Relaxed structures from a DFT study of Ce on Ge's site in Ge (Fd-3m)

They can include metastable forms and reference structures, such as a clean host or a free molecule. Learned potentials proposed many of the starting structures, and made any amorphous part.

A periodic cell (CeGe127, charge -1, atomic moments summing to 0.9 μB), relaxed in r2SCAN:
128
Lattice="11.353 -11.353 0 11.353 0 11.353 0 -11.353 11.353" pbc="T T T"
Ce 11.509 -10.266 1.685
Ge 2.244 -0.776 1.972
Ge 7.826 -6.419 2.09
Ge 5.016 -3.605 2.15
Ge 9.712 -8.294 3.074
Ge 12.136 -13.467 3.499
Ge 6.375 -7.803 3.563
Ge 3.544 -4.979 3.566
Ge 9.117 -10.687 3.669
Ge 10.68 -12.092 4.962
Ge 13.522 -9.278 4.959
Ge 4.954 -6.399 4.983
Ge 10.669 -6.333 5.04
Ge 2.128 -3.55 4.974
Ge 7.818 -3.549 4.975
Ge 4.989 -0.72 4.978
Ge 7.701 -9.239 5.078
Ge 12.061 -16.325 6.386
Ge 9.226 -13.491 6.38
Ge 14.91 -13.49 6.393
Ge 12.061 -10.644 6.402
Ge 3.543 -7.821 6.408
Ge 9.213 -7.799 6.418
Ge 6.384 -4.969 6.396
Ge 6.307 -10.661 6.484
Ge 10.639 -14.909 7.802
Ge 7.805 -12.075 7.805
Ge 13.485 -12.071 7.808
Ge 10.637 -9.223 7.82
Ge 16.325 -9.232 7.798
Ge 2.116 -6.401 7.803
Ge 7.795 -6.383 7.833
Ge 13.491 -6.397 7.803
Ge 4.962 -3.557 7.822
Ge 7.809 -0.713 7.79
Ge 4.896 -9.245 7.889
Ge 10.653 -3.511 7.864
Ge 12.107 -19.194 9.241
Ge 9.225 -16.327 9.224
Ge 14.893 -16.339 9.232
Ge 6.393 -13.492 9.221
Ge 12.059 -13.491 9.228
Ge 17.744 -13.481 9.225
Ge 9.221 -10.654 9.231
Ge 14.901 -10.644 9.228
Ge 6.366 -7.807 9.245
Ge 12.065 -7.806 9.232
Ge 9.216 -4.956 9.245
Ge 3.464 -10.631 9.311
Ge 10.669 -17.749 10.604
Ge 7.8 -14.913 10.64
Ge 13.474 -14.914 10.647
Ge 4.968 -12.073 10.633
Ge 10.638 -12.075 10.647
Ge 16.322 -12.063 10.644
Ge 19.157 -9.268 10.592
Ge 7.797 -9.234 10.645
Ge 13.483 -9.226 10.648
Ge 10.646 -6.382 10.648
Ge 16.326 -6.392 10.635
Ge 13.49 -3.557 10.634
Ge 4.949 -6.399 10.669
Ge 7.806 -3.532 10.662
Ge 10.793 -0.543 10.697
Ge 1.919 -9.389 10.776
Ge 9.268 -19.223 11.982
Ge 14.846 -19.223 11.997
Ge 20.638 -13.431 11.988
Ge 6.394 -16.342 12.057
Ge 12.053 -16.337 12.073
Ge 17.728 -16.313 12.066
Ge 3.65 -13.588 12.051
Ge 9.219 -13.497 12.069
Ge 14.897 -13.487 12.062
Ge 12.06 -10.651 12.069
Ge 6.373 -10.649 12.071
Ge 17.742 -10.64 12.069
Ge 9.22 -7.809 12.061
Ge 14.907 -7.807 12.067
Ge 12.065 -4.96 12.07
Ge 13.512 -17.753 13.458
Ge 10.638 -14.911 13.488
Ge 16.314 -14.896 13.493
Ge 7.804 -12.067 13.478
Ge 13.48 -12.072 13.485
Ge 19.17 -12.085 13.453
Ge 4.94 -9.222 13.468
Ge 10.639 -9.228 13.482
Ge 16.318 -9.224 13.488
Ge 7.802 -6.38 13.473
Ge 13.481 -6.388 13.48
Ge 10.646 -3.513 13.463
Ge 14.921 -22.073 14.873
Ge 17.732 -19.165 14.882
Ge 9.22 -16.331 14.913
Ge 14.893 -16.32 14.912
Ge 20.585 -16.305 14.879
Ge 6.401 -13.493 14.915
Ge 12.056 -13.489 14.908
Ge 17.739 -13.472 14.91
Ge 9.223 -10.653 14.907
Ge 14.896 -10.646 14.907
Ge 12.063 -7.808 14.905
Ge 12.124 -19.114 14.971
Ge 16.323 -17.745 16.309
Ge 13.473 -14.904 16.331
Ge 19.158 -14.904 16.308
Ge 10.648 -12.064 16.329
Ge 16.314 -12.059 16.33
Ge 7.801 -9.22 16.309
Ge 13.475 -9.233 16.328
Ge 10.638 -6.377 16.306
Ge 17.749 -22.003 17.737
Ge 14.909 -19.171 17.732
Ge 20.583 -19.161 17.73
Ge 17.739 -16.325 17.737
Ge 14.892 -13.48 17.742
Ge 12.07 -16.276 17.816
Ge 9.233 -13.492 17.753
Ge 12.055 -10.642 17.761
Ge 19.16 -17.745 19.148
Ge 16.318 -14.904 19.149
Ge 13.482 -12.066 19.175
Ge 10.633 -9.215 19.17
Ge 20.593 -22.051 20.565
Ge 17.741 -19.169 20.571
Ge 14.905 -16.335 20.573
Ge 12.051 -13.44 20.626

A periodic cell (CeGe127, charge +1, atomic moments summing to 1 μB), relaxed in r2SCAN:
128
Lattice="11.353 -11.353 0 11.353 0 11.353 0 -11.353 11.353" pbc="T T T"
Ce 11.999 -10.572 1.819
Ge 7.777 -6.357 2.128
Ge 5.015 -3.592 2.144
Ge 2.56 -1.141 2.279
Ge 10.099 -8.67 2.45
Ge 6.367 -7.805 3.543
Ge 3.541 -4.983 3.544
Ge 12.084 -13.564 3.553
Ge 9.109 -10.626 3.591
Ge 10.678 -12.034 4.926
Ge 13.453 -9.259 4.924
Ge 7.726 -9.202 5.039
Ge 4.96 -6.389 4.97
Ge 10.621 -6.303 5.041
Ge 2.145 -3.593 5.013
Ge 7.809 -3.538 4.971
Ge 5.016 -0.722 5.016
Ge 9.226 -13.479 6.329
Ge 12.056 -16.355 6.406
Ge 14.906 -13.485 6.397
Ge 6.329 -10.651 6.429
Ge 12.061 -10.642 6.397
Ge 3.54 -7.813 6.387
Ge 9.215 -7.795 6.402
Ge 6.386 -4.965 6.381
Ge 10.651 -14.88 7.764
Ge 7.822 -12.059 7.765
Ge 13.486 -12.065 7.802
Ge 4.92 -9.228 7.841
Ge 10.637 -9.219 7.804
Ge 16.3 -9.229 7.767
Ge 2.127 -6.413 7.82
Ge 7.797 -6.375 7.814
Ge 13.478 -6.404 7.765
Ge 4.976 -3.551 7.808
Ge 10.646 -3.498 7.842
Ge 7.839 -0.704 7.826
Ge 12.094 -19.211 9.245
Ge 9.219 -16.296 9.177
Ge 14.903 -16.329 9.218
Ge 6.408 -13.486 9.179
Ge 12.058 -13.481 9.216
Ge 17.753 -13.481 9.221
Ge 9.221 -10.65 9.215
Ge 14.902 -10.638 9.217
Ge 6.372 -7.804 9.223
Ge 12.068 -7.803 9.215
Ge 9.224 -4.952 9.225
Ge 3.477 -10.616 9.266
Ge 10.687 -17.69 10.563
Ge 7.81 -14.896 10.62
Ge 13.488 -14.897 10.621
Ge 10.645 -12.06 10.63
Ge 16.319 -12.067 10.623
Ge 5.008 -12.029 10.57
Ge 19.117 -9.266 10.567
Ge 7.806 -9.221 10.623
Ge 13.48 -9.225 10.63
Ge 4.959 -6.39 10.646
Ge 10.641 -6.386 10.624
Ge 16.315 -6.39 10.62
Ge 13.451 -3.592 10.571
Ge 7.811 -3.539 10.648
Ge 1.943 -9.388 10.758
Ge 10.821 -0.533 10.769
Ge 9.101 -19.027 11.87
Ge 3.706 -13.64 11.883
Ge 14.847 -19.21 11.978
Ge 6.39 -16.324 12.033
Ge 20.632 -13.43 11.979
Ge 9.228 -7.809 12.048
Ge 12.058 -16.3 12.05
Ge 17.739 -16.319 12.053
Ge 9.224 -13.48 12.051
Ge 14.898 -13.477 12.051
Ge 6.397 -10.647 12.051
Ge 12.062 -10.642 12.056
Ge 17.724 -10.638 12.052
Ge 14.9 -7.805 12.051
Ge 12.067 -4.979 12.052
Ge 13.503 -17.729 13.423
Ge 19.155 -12.08 13.426
Ge 4.968 -9.204 13.428
Ge 10.625 -3.549 13.429
Ge 10.645 -14.888 13.47
Ge 16.319 -14.896 13.46
Ge 7.815 -12.058 13.468
Ge 13.482 -12.062 13.467
Ge 10.643 -9.223 13.467
Ge 16.309 -9.225 13.47
Ge 7.809 -6.388 13.457
Ge 13.478 -6.396 13.47
Ge 14.983 -22.02 14.905
Ge 17.743 -19.163 14.882
Ge 12.053 -19.033 14.946
Ge 9.225 -16.298 14.897
Ge 14.895 -16.312 14.888
Ge 20.584 -16.324 14.882
Ge 6.403 -13.472 14.899
Ge 12.063 -13.474 14.897
Ge 17.735 -13.472 14.889
Ge 9.231 -10.643 14.896
Ge 14.894 -10.643 14.896
Ge 12.063 -7.813 14.896
Ge 16.325 -17.735 16.28
Ge 13.481 -14.893 16.309
Ge 19.154 -14.906 16.28
Ge 10.649 -12.056 16.314
Ge 16.312 -12.061 16.309
Ge 7.809 -9.224 16.303
Ge 13.476 -9.23 16.314
Ge 10.644 -6.39 16.304
Ge 14.897 -19.161 17.682
Ge 20.581 -19.162 17.727
Ge 17.739 -16.32 17.719
Ge 9.233 -13.471 17.741
Ge 14.895 -13.475 17.733
Ge 12.061 -10.642 17.747
Ge 17.778 -21.989 17.763
Ge 12.07 -16.262 17.785
Ge 19.158 -17.739 19.126
Ge 16.32 -14.901 19.127
Ge 13.482 -12.063 19.158
Ge 10.639 -9.219 19.156
Ge 17.718 -19.153 20.534
Ge 14.905 -16.344 20.53
Ge 20.641 -22.029 20.608
Ge 12.039 -13.414 20.62
